| crystal | symmetry | system | functional | average volume per atom [Å3/atom] | experiment |
|---|---|---|---|---|---|
| orthorhombic ordered Ta0.5Nb0.5As0.5P0.5 | No. 44 | +0.8% (001) biaxial strain | PET-OMAD-S (machine-learned potential) | 16.5 | - |
| tetragonal BAl3As4 | No. 115 | - | PET-OMAD-S (machine-learned potential) | 20.4 | - |
| rhombohedral LiW6Se8 | No. 148 | - | GGA-PBEsol | 19.8 | - |
| zinc-blende ZnSe | - | -1.5% (001) biaxial strain | GGA-PBE | 23.3 | unstrained ZnSe (F-43m): volume = 22.76 Å³/atom (diffraction) |